According to rev-vdW-DF2, tetragonal HfTe (space group I4₁md) (sheared by +6.75% between the [110] and [001] axes) has a strain-induced change in total energy of 16.19 meV atom⁻¹ and a shear stress of 3.391 GPa.

At the HSE06 level, white tin (Sn) (under biaxial strain of +2% in the (110) plane, other dimensions fixed) (remark: without LO-TO splitting) shows an ω_max(Γ) of 118 cm^-1. As measured, unstrained Sn (beta-Sn, body-centred tetragonal, I41/amd) has a highest zone-centre phonon of 125.1 cm⁻¹ (300 K, Raman scattering).